Calculated properties

At the MACE-MPA-0 (machine-learned potential) level, MnAgIn$_{2}$S$_{4}$ (space group I$\bar{4}$2m) shows an elastic constant C44 of 15.19 GPa, a highest zone-centre vibration of the computed cell of 289.4 cm⁻¹, a Poisson's ratio (Hill average) of 0.380, a longitudinal speed of sound in a polycrystal of 3.828 km/s, a transverse speed of sound in a polycrystal of 1.687 km/s and an elastic Debye temperature of 194.0 K.
At the r²SCAN level, a neutral Hf vacancy (V$_\text{Hf}$) (14-fold site) in Hf$_{5}$Fe$_{2}$Au (space group I4/mcm) (32-atom cell, from the pure elements) shows a defect formation energy of 2.3 eV.
At the r²SCAN+rVV10 level, a (110) slab of PtNi$_{2}$CuAl$_{4}$ (space group P4mm) (4.1 Å film) shows a surface energy of 1.7 J/m2.
According to LDA, ordered Ta$_{0.5}$Nb$_{0.5}$W$_{0.5}$Mo$_{0.5}$ (space group P4mm) has a density of states within about 0.2 eV of the Fermi level of 0.621 states/eV per atom and a mean Fermi velocity of 7.141 10⁵ m/s.
According to r²SCAN, a (10$\bar{1}$0) slab of Mg$_{6}$Ir$_{2}$Ag (space group P$\bar{3}$m1) (7.9 Å film) has a mean distance to the nearest neighbour of 2.615 Å, a distance between the film's outermost nuclei of 6.475 Å and a shortest distance between two atoms of 2.564 Å.
According to MS-PBEl, Ti$_{8}$Ga$_{4}$CN$_{3}$ (space group P$\bar{3}$m1) (remark: doubtful: it includes the strain energy of another functional's geometry) has an energy of formation of -1.1 eV/atom.
According to LDA, a neutral Se vacancy in YSeF (space group Pnma) (24-atom cell, from the pure elements) (remark: doubtful: it includes the strain energy of another functional's geometry) has a defect formation energy of 4.8 eV.
At the EAM (force field) level, D022 MoNi$_{3}$ shows a volume of 12 Å³/atom. In the lab, MoNi3 (Pmmn) shows a volume of 11.90 Å³/atom (diffraction).